DFT results

Crystal & Space group & Case & Theory & Remark & Semilocal electron affinity [eV] & Semilocal ionisation energy [eV] & experiment \\
\hline
monoclinic BiZn7O3F13 (1 0 0) & P21 & - & r²SCAN+rVV10 & about 0.3 eV less on a face of like energy; a learned potential puts a cut that couldn't be used 0.06 J/m² lower & 7.67 & 8.45 & - \\
beta-Li3TaO4 (0 1 0) & C2/c & - & r2SCAN meta-GGA & - & 1.37 & 6.57 & - \\
FrAt & Pm-3m & (110) surface & r²SCAN+rVV10 & - & 1.97 & 5.19 & - \\
orthorhombic ordered Sc0.25Al0.75N (1 0 0) & Amm2 & - & r2SCAN meta-GGA & from the mean of two faces 2.0 eV apart & 1.84 & 5.25 & - \\
monoclinic K2Ra2BaO4 (0 0 1) & Cm & - & r2SCAN meta-GGA & - & 0.67 & 2.14 & - \\
monoclinic InGa3(BO3)4 (1 2 -2) & P21/c & - & r²SCAN+rVV10 & - & 3.62 & 8.25 & - \\
orthorhombic GaAl3Ge4As4O24 (1 1 0) & Pmm2 & - & r²SCAN+rVV10 & - & 6.07 & 8.61 & - \\
monoclinic CrSiTeO8 (0 0 1) & P21/c & - & r²SCAN+rVV10 & the crystal distorts in a learned potential & 6.58 & 9.01 & - \\
triclinic Bi2Sc3SbO12 (1 1 -1) & P-1 & - & r²SCAN+rVV10 & about 0.7 eV less on a face of like energy & 6.33 & 7.84 & - \\
orthorhombic NiSeO3 (0 0 1) & Pnma & - & r²SCAN+U+rVV10 & - & 3.19 & 6.59 & - \\
tetragonal CdAs2 (1 1 0) & I4122 & - & r²SCAN+rVV10 & about 0.7 eV more on a face of like energy & 3.81 & 4.42 & - \\
AgInS2 & Pna21 & (010) surface & r²SCAN+rVV10 & - & 5.03 & 5.96 & - \\
orthorhombic SrNb6O16 (0 1 0) & Amm2 & - & r²SCAN+rVV10 & a learned potential puts a cut that couldn't be used 0.30 J/m² lower; the crystal distorts in a learned potential & 4.22 & 6.42 & - \\
monoclinic Gd2MgHfO6 (1 2 1) & P21/m & - & r2SCAN meta-GGA & about 1.3 eV less on a face of like energy & 1.98 & 6.60 & - \\
monoclinic CuNbF8 (0 0 1) & P21 & - & r²SCAN+rVV10 & - & 8.36 & 10.32 & - \\
pyrochlore La2Zr2O7 (2 1 1) & - & - & r2SCAN meta-GGA & - & 1.04 & 5.65 & - \\
trigonal ordered CdSe0.8S0.2 (10-10) & P3m1 & - & r²SCAN+rVV10 & - & 4.89 & 6.01 & - \\
orthorhombic As2Se5 (1 3 1) & Fdd2 & - & r²SCAN+rVV10 & from the mean of two faces 0.6 eV apart & 3.69 & 5.50 & - \\
zinc-blende InP (1 1 0) & - & - & r²SCAN+rVV10 & - & 4.32 & 5.38 & electron affinity 4.4 eV ((110) face, derived from the photoelectric threshold), ionisation energy 5.69 eV ((110) face, photoelectric threshold) \\
rhombohedral SiC (11-20) & R3m & - & r²SCAN+rVV10 & - & 3.65 & 5.97 & SiC (4H, P63mc): electron affinity 3.1 eV; SiC (cubic, F-43m): ionisation energy 7 eV (photoemission threshold) \\
trigonal TiSi2N4 (0001) & P-3m1 & - & r²SCAN+rVV10 & - & 5.33 & 6.22 & - \\
monoclinic GaMoO3 (2 2 -1) & C2/c & - & r²SCAN+U & about 1.3 eV less on a face of like energy & 3.56 & 5.77 & - \\
orthorhombic TlIn2O3(OH)3 (0 1 0) & Pmn21 & - & r²SCAN+rVV10 & about 1.0 eV more on a face of like energy & 4.13 & 5.88 & - \\
tetragonal DyNbO4 (0 0 1) & - & - & r2SCAN meta-GGA & 4f levels left out & 3.39 & 7.75 & - \\